Simulation summary

## InYO3 in P3m1
PBEsol results
static dielectric constant κ: 23.5
experiment: InYO3 (hexagonal, P63cm): static permittivity 10 (298 K, impedance analysis)

## BaPbZr2O6 in Pmm2, -2% biaxial strain in the (001) plane
PBEsol results
static dielectric constant κ: 48.7

## γ-MgH2 in Pbcn, started as Pbcn
PBEsol results
static dielectric constant κ: 11.7

## rhombohedral Ge₅SiN₈ in R3̄m
PBEsol results
static dielectric constant κ: 14.8

## CdI2-type magnesium bromide in P3̄m1, (0001)-plane biaxial strain: -1%
PBE+D3(BJ) results
static dielectric constant κ: 6.1

## orthorhombic strontium hafnate in Pnma
PBEsol results
static dielectric constant κ: 29.2
experiment: static permittivity 31 (ceramic, at 1 MHz)

## trigonal Zn₂CdTe₃ in P3m1
PBE results
remark: doubtful
static dielectric constant κ: 12.5

## cubic strontium fluoride in Fm3̄m
r²SCAN results
static dielectric constant κ: 6.6
experiment: static permittivity 6.465 (300 K, capacitance at 1 kHz)